Calculated properties

Calculations on B3N2P (Imm2) with PBE+D3(BJ) (remark: doubtful: it includes the strain energy of another functional's geometry) yield a formation energy per atom of -0.56 eV/atom.
With AM05, we obtain for Hf3VWC5 (R3m) a formation energy per atom of -0.66 eV/atom.
Calculations on LuCeSn6 (P4/mmm) with DFT-PBEsol (remark: doubtful: it includes the strain energy of another functional's geometry) yield a formation energy per atom of -0.48 eV/atom.
Calculations on Au2Co7Sn3 (P3m1) with PET-OMat-S (machine-learned potential) yield a formation energy per atom of 0.13 eV/atom.
Calculations on CdRuPBi (R3m) with DFT-r2SCAN (remark: doubtful: it includes the strain energy of another functional's geometry) yield a formation energy per atom of 0.06 eV/atom.
With WC, we obtain for HfZr2N3 (P-6m2) (remark: doubtful: it includes the strain energy of another functional's geometry) a formation energy per atom of -1.91 eV/atom.
With PW91, we obtain for ZnY2SnS6 (P-6m2) (remark: doubtful: it includes the strain energy of another functional's geometry) a formation energy per atom of -1.13 eV/atom.
Calculations on MnFeTe2 (P-3m1) with DFT-r2SCAN (remark: doubtful: it includes the strain energy of another functional's geometry) yield a formation energy per atom of -0.11 eV/atom.
Calculations on a sheet of Bi2Br2ClI3 with PET-MAD-S 1.6 (machine-learned potential) yield a formation energy per atom of -0.85 eV/atom.
With MACE-MPA-0 (machine-learned potential), we obtain for Mg2Hg2S3Se (R3m) a formation energy per atom of -0.74 eV/atom.
With SevenNet-l3i5 (machine-learned potential), we obtain for MgCo6Si6 (P6/mmm) a formation energy per atom of -0.48 eV/atom.
With PET-MAD-S 1.6 (machine-learned potential), we obtain for Hg2Zn3S3Se2 (R3m) a formation energy per atom of -0.63 eV/atom.
With DFT-PBE, we obtain for Cs4BiTaCl12 (R-3m) a formation energy per atom of -1.65 eV/atom.
Calculations on HfSnSi2O8 (I-4m2) with LAK (remark: doubtful: it includes the strain energy of another functional's geometry) yield a formation energy per atom of -2.97 eV/atom.
Calculations on MgNb2O6 (P42/mnm) with DFT-PBEsol (remark: doubtful: it includes the strain energy of another functional's geometry) yield a formation energy per atom of -2.78 eV/atom. In experiments on MgNb2O6 (Pbcn), the formation enthalpy is -2576 kJ/mol (powder, DSC heat of reaction of MgO with Nb2O5).
Calculations on V3Si4As2 (C222) with DFT-r2SCAN (remark: doubtful: it includes the strain energy of another functional's geometry) yield a formation energy per atom of -0.29 eV/atom.